DFT results

According to rev-vdW-DF2, H4 O1 Si1 (Cc) has a formation energy of -0.6 eV per atom.
At the r2SCAN level, Gd1 Pt2 Sn1 (P63/mmc) shows a largest atomic moment of 7.06 μB, a magnetisation of 1.02 T, a size of the spin polarisation at Fermi level of 5 % and a lead of parallel spins over the best other order of 1 meV per magnetic atom.
According to r2SCAN+U, As1 Fe2 O5 (C2/c) has a density of 4.59 g/cm³.
According to r2SCAN, YCuSi (P63/mmc) has a formation energy of -0.7 eV per atom.
As measured, Cd1 H2 O2 (P-3m1) has a band gap of 4.45 eV (nanostructure, 40 nm, optical absorption). At the r2SCAN+D3 level, Cd1 H2 O2 (Cm) shows a theoretical band gap of 2.3 eV.
At the r2SCAN level, F6 Pt1 Sr1 (R-3) shows a density of 5.24 g/cm³, an energy above competing phases of 27 meV/atom and a cohesive energy of 4.19 eV/atom.
At the r2SCAN+rVV10 level, Br1 Cl3 Cs1 F1 Th1 (Pnma) shows a formation energy of -2.7 eV per atom.
According to r2SCAN, Ga2 Hf1 Os1 (Cmcm) has a density of 12.86 g/cm³, an energy above competing phases of 153 meV/atom, a cohesive energy of 5.39 eV/atom and a states at Fermi level of 0.64 per eV per atom.
According to r2SCAN, O3 Rb1 Sb1 (P3) has a density of 5.04 g/cm³, an energy above competing phases of 29 meV/atom and a cohesive energy of 4.08 eV/atom.
At the r2SCAN level, Fe2 K1 O4 (R-3) shows a net magnetic moment of 0.1 μB per atom.
At the r2SCAN+rVV10 level, As1 Br3 Cl3 Cs3 (R3c) shows a formation energy of -1.6 eV per atom.
At the r2SCAN+U level, Co2 O5 Rb3 (Cmc21) shows a formation energy of -1.4 eV per atom.
At the r2SCAN level, B2 Ni7 Ti3 (R-3m) (no spin) shows a formation energy of -0.4 eV per atom.
Experimentally, B2 Os3 Y1 (orthorhombic) has a band gap of 0 eV (a metal, no gap). At the r2SCAN level, B2 Os3 Y1 (P6/mmm) shows a theoretical band gap of 0.0 eV.
At the r2SCAN+U level, ZnCrVO5 (C2/c) shows a volume of 12 Å³ per atom.
According to r2SCAN+D4, WOCl4 (I4) has a net magnetic moment of 0.0 μB per atom.
At the r2SCAN level, Cl1 Li1 O4 (F-43m) shows a bulk modulus of 23 GPa.
According to r2SCAN, Al1 Ca1 N3 Si1 (Cc) has a volume of 12 Å³ per atom.
According to r2SCAN+rVV10, As4 La3 Li3 (I-43d) has a formation energy of -1.2 eV per atom.
According to r2SCAN+U, Cs3 F11 Fe2 Tl4 (I4/mmm) has a theoretical least direct gap of 0.51 eV.
At the PBE level, Ga2 Li7 (P-3m1) shows a density of 2.13 g/cm³, an energy above competing phases of 9 meV/atom, a cohesive energy of 2.03 eV/atom and a states at Fermi level of 0.45 per eV per atom.
According to PET-OMat, quasi-harmonic to first order (on a structure that the potential relaxed and DFT didn't), Ag3 Cl8 Co1 (R-3) has a mean linear thermal expansion at 300 K by a learned potential of 4.4 10⁻⁶/K, a mean Grüneisen parameter at 300 K by a learned potential of 0.09, a thermal expansion along a at 300 K by a learned potential of 19.7 10⁻⁶/K, a thermal expansion along b at 300 K by a learned potential of 19.7 10⁻⁶/K and a thermal expansion along c at 300 K by a learned potential of -26.2 10⁻⁶/K.
According to r2SCAN, La1 P3 Si1 (P21/c) has a volume of 22 Å³ per atom.
According to r2SCAN+rVV10, Bi2Sn2Te2S3 (P-3m1) has a density of 6.53 g/cm³, an energy above competing phases of 45 meV/atom and a cohesive energy of 3.29 eV/atom.